First-principles data

Compound; Space group; System; experimental value; Theory; Remark; Result
trigonal Sn₃Si₇C₂; P3m1, no. 156; -; -; PET-OMAD-S (machine-learned potential); without LO-TO splitting; top optical phonon 775 cm⁻¹
orthorhombic Hf₂MgO₅; Cmcm, no. 63; -; -; MACE-MPA-0 (machine-learned potential); -; lowest optical phonon at the zone centre (negative if imaginary) 61.39 cm⁻¹
monoclinic GeSiN₂O; P2₁, no. 4; -; -; GGA-PBE; doubtful; hole mass (harmonic mean over directions) 7.551 m_e
orthorhombic WCdSr₂O₆; Imm2, no. 44; -; -; SevenNet-0 (machine-learned potential); -; volume 14.7 Å³ per atom
tetragonal Al₂YLaO₆; I4̄2m, no. 121; uniaxial strain ε = +2.4% along [110]; -; GGA-PBEsol; -; "energy relative to the unstrained cell 4.464 meV/atom; uniaxial stress, positive in tension 5.662 GPa"
hexagonal TiO₂; P6₂22, no. 180; (112̄0) biaxial strain, ε∥ = -4.5%, ε⊥ = 0; unstrained TiO2 (anatase, I41/amd): smallest direct gap 3.98 eV (experiment quoted from earlier work); revPBE; -; computed smallest direct gap 4.015 eV
trigonal Pt₆GeSi₂; P31m, no. 157; -; -; GGA-PBEsol; doubtful: the cell's symmetry or starting geometry may have kept it from a lower structure; density of states within about 0.2 eV of the Fermi level 0.183 states/eV per atom
monoclinic Sn₃SiO₈; C2, no. 5; at the lattice parameters of SiGe₃O₈; -; GGA-PBEsol; -; computed smallest direct gap 1.990 eV
trigonal GaB₂Al₃N₆; P31m, no. 157; -; -; LDA; doubtful: it includes the strain energy of another functional's geometry; energy of formation -1.36 eV per atom
HfZrSe4; R-3m; -; -; GGA-PBEsol; -; volume 21.1 Å³ per atom
SnZn5S3Se3; P3m1; -; -; GGA-PBE; -; volume 23.7 Å³ per atom
CdHgSe2; R3m; -3% biaxial strain in the (0001) plane; -; HSEsol; -; computed band gap 0.39 eV